Benchmark for LiCu2O2 (Pnma)

### Formation energy
| source | value | notes |
|---|---|---|
| lab | -555.8 kJ/mol, or -1.152 eV/atom | formation enthalpy, powder, 298 K, HCl solution calorimetry at room temperature |
| DFT (r2SCAN) | -1.105 eV/atom | calculated |
| r2SCAN+U | -1.172 eV/atom | calculated |
| r2SCAN+rVV10 | -1.138 eV/atom | calculated |